We ran DFT (r2SCAN) on CuHg2InSe4 in Cm, #8 and found that its volume is 26.9 Å³ per atom.
When MgMn4Sn in F-43m, #216 is calculated with DFT (PBEsol), the volume is 13.0 Å³ per atom.
When Ti2Pt2NiCuAl2 in P-4m2 is calculated with DFT (r2SCAN), the volume is 14.1 Å³ per atom.
We ran DFT (PBEsol) on CaMg2Ag2 in I4/mmm and found that its volume is 22.8 Å³ per atom.
We ran MS1 on BaAgAl3 in I4mm and found that its volume is 23.4 Å³ per atom.
We ran PET-MAD-S 1.6 (machine-learned potential) on LiBr in P42/mnm and found that its volume is 25.9 Å³ per atom. Experiment gives LiBr (Fm-3m) a volume of 20.81 Å³/atom (diffraction).
When MgV4AlC2 in P-6m2, #187 is calculated with DFT-LDA, the volume is 12.1 Å³ per atom.
We ran DFT (r2SCAN) on ordered Ga0.25Al0.75P0.75As0.25 in Amm2, #38 and found that its volume is 21.1 Å³ per atom.
We ran SG4 on Mo3Al2GaSb3 in Fmm2, #42 and found that its volume is 16.8 Å³ per atom.
When MoS2 in P6_3mc, #186 is calculated with r2SCAN+rVV10, the volume is 17.8 Å³ per atom. As measured, MoS2 (R3m) has a volume of 17.61 Å³/atom (diffraction).
When wurtzite GaP in P63mc (-1.5% biaxial strain in the (11-20) plane) is calculated with GFN1-xTB (tight binding), the volume is 22.1 Å³ per atom. As measured, unstrained GaP (F-43m) has a volume of 20.24 Å³/atom (diffraction).
We ran rVV10 on ZrNi2B2 in I4/mmm, #139 and found that its volume is 10.6 Å³ per atom.
When Ca2YN2 in C2/m is calculated with DFT (r2SCAN), the volume is 20.0 Å³ per atom.
When Ag2CdSe4 in I41/a (at 4 GPa) is calculated with r2SCAN+rVV10 (remark: doubtful: the cell's symmetry or starting geometry may have kept it from a lower structure), the volume is 21.3 Å³ per atom.
We ran MS-B86bl on Pb6Se3S2 in C2/m and found that its volume is 29.7 Å³ per atom.
When ordered Sn0.4Ge0.6S0.4Te0.6 in Cm, #8 (uniaxially strained by +1% along [100]) is calculated with hybrid DFT (HSE06), the volume is 27.1 Å³ per atom.
When Cu2ZnHfS4 in I-42m, #121 (ε_biax = +0.8% in the (001) plane) is calculated with PET-MAD-S 1.6+D3(BJ) (machine-learned potential), the volume is 19.4 Å³ per atom.
We ran r2SCAN+D3(BJ)-ATM on ordered MgZn0.5Cd0.5PtO4 in Imm2, #44 and found that its volume is 11.5 Å³ per atom.
When Gd3GaO in Pm-3m, #221 is calculated with DFT (r2SCAN) (remark: not the ground state), the volume is 21.6 Å³ per atom.
We ran DFT (r2SCAN) on NbPtIn in F-43m, #216 and found that its volume is 20.2 Å³ per atom.
When vacancy-ordered double perovskite Cs2ZrBr6 is calculated with LAK, the volume is 36.3 Å³ per atom.
When AgSb in Amm2, #38 is calculated with SevenNet-l3i5 (machine-learned potential) (remark: doubtful: it relaxed to a cell whose proportions differ from the given one's by over 8%), the volume is 23.4 Å³ per atom.
We ran MACE-MPA-0 (machine-learned potential) on Cd4SnSe5 in I4/mmm and found that its volume is 24.4 Å³ per atom.
We ran PET-OMat-S+D3(BJ) (machine-learned potential) on Cd3ZnTe4 in Amm2 (-3% uniaxial strain along [100]) and found that its volume is 32.6 Å³ per atom.
We ran PET-OMAD-S (machine-learned potential) on TaNb2 in Cmcm, #63 and found that its volume is 17.6 Å³ per atom.
We ran hybrid DFT (HSE06) on ordered Cs0.5K0.5NaTe in P4mm, #99 and found that its volume is 38.3 Å³ per atom.
When NaCuSe in P-6m2, #187 is calculated with DFT (r2SCAN), the volume is 20.4 Å³ per atom. Experimentally, NaCuSe (P4/nmm) has a volume of 19.11 Å³/atom (diffraction).
When Y2ScRh3Ni6 in C2/m is calculated with r2SCAN+rVV10, the volume is 14.2 Å³ per atom.
We ran DFT-LDA on LuNiSiN in P4/nmm and found that its volume is 12.5 Å³ per atom.
We ran DFT (r2SCAN) on MgV2O6 in C2/m (+1.6% biaxial strain in the (001) plane) (remark: doubtful: this method may have relaxed the cell to another structure than the given one) and found that its volume is 13.2 Å³ per atom. When unstrained MgV2O6 (C2/m) is measured, the volume is 11.28 Å³/atom (diffraction).
When K2AgSbO4 in I-4, #82 (ε_biax = +1% in the (001) plane) is calculated with DFT (r2SCAN), the volume is 18.3 Å³ per atom.
When SrPdZn2In in Imm2 is calculated with hybrid DFT (HSE06), the volume is 22.4 Å³ per atom.